Simulation summary

Compound, Symmetry, Case, Functional, Remark, Result, experiment
YPaO4, I41/amd, (001) in-plane biaxial strain of +4.5%, r²SCAN, -, lattice strain perpendicular to the (001) planes -2.082 %, -
GaAl3P2As2, P3m1, -, GGA-PBEsol, doubtful, conduction-band effective mass 0.30 m_0, -
Sn2SbBr, Amm2, at p = 1.5 GPa, DFT-LDA, -, volume 27.0 Å³ per atom, -
AlCu, P-6m2, +2% strain applied along the [1-100] axis, DFT-LDA, -, volume 12.8 Å³ per atom, unstrained AlCu (C2/m): volume 14.03 Å³/atom (diffraction)
RbLiTa2O6, Amm2, (001) in-plane biaxial strain of -2%, PET-MAD-S 1.6 (machine-learned potential), -, volume 12.5 Å³ per atom, -
Si6C5Ge, P3m1, -, SevenNet-0 (machine-learned potential), -, formation energy from the elements -0.10 eV/atom, -
AuSn2Sb2, Aea2, +1% biaxial strain in the (001) plane, r²SCAN, doubtful: it relaxed to a cell whose proportions differ from the given one's by over 8%, volume 27.6 Å³ per atom, -
InAuO, Cmme, at 6 GPa, PBE+D3, -, volume 18.1 Å³ per atom, -
ScGaO3, R3c, -, GGA-PBEsol, -, lowest Γ-point phonon frequency excluding acoustic modes (imaginary reported as negative) 164.4 cm-1, -
PbSi5C6, P3m1, -, PET-MAD-S 1.6 (machine-learned potential), -, G_H 136.9 GPa; VRH-averaged elastic modulus E 329.0 GPa; C11 393.6 GPa; C12 98.37 GPa; C13 62.42 GPa; C33 419.7 GPa, -
Ge5SiN8, R-3m, (0001) in-plane biaxial strain of +1%, GGA-PBEsol, -, unit-cell parameter a 5.822 Å; c-axis lattice parameter 14.06 Å; ρ_calc 6.076 g/cm3; nearest-neighbor distance averaged over all atoms 1.918 Å; minimum first-shell distance around Ge 1.872 Å; maximum first-shell bond length around germanium 1.999 Å, -
ZrNbO4, P4/mmm, +0.8% uniaxial strain along [001], GGA-PBE, -, mean transverse normal strain -0.161 %, -
La2GaAlO6, P4/mmm, -, r2SCANh, -, calculated minimum vertical band gap 4.944 eV, -
LaLuY2O6, P3m1, "-2.25% biaxial strain parallel to (0001), zero out-of-plane strain", rev-vdW-DF2, doubtful: it includes the strain energy of another functional's geometry, E(ε) − E(0) 10.71 meV atom⁻¹, -
γ-CuBr, F-43m, started as zinc blende, GFN1-xTB (tight binding), -, ΔE (vs. P63/mmc phase) -133.6 meV atom⁻¹, -
MgNi6P4, P-6m2, -, GGA-PBE, -, maximum local spin moment 0.000 Bohr magnetons, -
RuCo, R-3m, -, RPBE, not the ground state; doubtful: it includes the strain energy of another functional's geometry, formation energy from the elements 0.23 eV/atom, -
HfZr2Ti3N6, Cm, (001) in-plane biaxial strain of +1.5%, GGA-PBEsol, -, average DOS within approximately ±0.4 eV of the Fermi level 0.379 states/eV per atom; E(ε) − E(0) 8.520 meV atom⁻¹; mean biaxial stress (tension positive) 8.557 GPa, -
BiSbTe3, -, "freestanding sheet, -0.5% in-plane biaxial strain", MACE-MPA-0+D3(BJ) (machine-learned potential), -, E(ε) − E(0) 0.354 meV atom⁻¹; mean in-plane stress (σ_xx + σ_yy)/2 (negative in compression) -0.353 N/m, -
CdZnO2, P4/mmm, -, rev-vdW-DF2, -, average DOS within approximately ±0.2 eV of the Fermi level 0.078 states/eV per atom, -
Sc2Ga2AlN5, R3m, -, GGA-PBEsol, -, hole effective mass (harmonic mean over directions) 0.657 m_0, -
CuSn2GeO4, Cm, -, r²SCAN, -, average DOS within approximately ±0.2 eV of the Fermi level 0.256 states/eV per atom; spin polarization near the Fermi level -68.71 %; maximum local spin moment 0.441 Bohr magnetons, -
tetragonal PbTiO3, P4mm, +1% biaxial strain in the (001) plane, GGA-PBEsol, -, hole effective mass (harmonic mean over directions) 0.473 m_0, -
ZrHfN2, P4/mmm, -, GGA-PBEsol, -, bulk modulus K 281 GPa, -